Crystal, Space group, Theory, B_0 [GPa], measured
orthorhombic La2Co3, Cmce, r²SCAN, 64, -
rhombohedral Sc4Ru2ZnGa, R-3m, r²SCAN, 120, -
cubic La12Ni6In, Im-3, r²SCAN, 41, -
orthorhombic Pd3Ge, Cmcm, r²SCAN, 162, -
monoclinic NaVO2F2, P21, r²SCAN, 50, -
rock-salt YTe, Fm-3m, r²SCAN+rVV10, 69, "bulk modulus = 67 GPa (powder, high-pressure energy-dispersive XRD)"
hexagonal La2ScMg6, P6/mmm, r²SCAN, 38, -
Cu2NiAsO6, C2/c, r²SCAN+U, 139, -
tetragonal Fe2Rh5Ir, I4/mmm, r²SCAN, 255, -
tetragonal Si2BAs, I-42d, r²SCAN, 113, -
Ti8In2C3N3, P-3m1, r²SCAN, 188, -
orthorhombic LaRh2In5, Immm, r²SCAN, 82, -
orthorhombic SrPdSn, Pnma, r²SCAN, 63, -
tetragonal Hf2ZrAu4Sn4, I-42m, r²SCAN, 105, -
Ga3AlP4, P-43m, r²SCAN, 88, -
Na2CuV2O4F6·2H2O, P21/c, r²SCAN, 49, -
Ba2Mg15Zn2, R-3m, r²SCAN, 33, -
trigonal Ba2(OH)2BrCl, P3m1, r²SCAN, 31, -
orthorhombic Pd2SnGe, Pmn21, r²SCAN, 123, -
triclinic In5Ga2, P-1, r²SCAN, 40, -
monoclinic CaMg3In2, C2/m, r²SCAN, 39, -
monoclinic Ti3Ni2Ir2, C2/m, r²SCAN, 210, -
CuTi2(PO4)3, R-3c, r²SCAN, 131, -
monoclinic NaGd(SO4)2, P21/m, r²SCAN, 44, -
trigonal ScNi2P2, P-3m1, r²SCAN, 139, -
Sc12In3Sn, P4/mmm, r²SCAN, 67, -
Ba2AuBi2, C2/m, r²SCAN+rVV10, 35, -
tetragonal Sc3NbRu4, I4/mmm, r²SCAN, 179, -
tetragonal Ag2CdO4, I41/a, r²SCAN, 123, -
rhombohedral BaSr2V2O8, R-3m, r²SCAN, 87, -
HfIrSi, Pnma, r²SCAN, 228, -
trigonal Ti3TaAl2N2, P3m1, r²SCAN, 182, -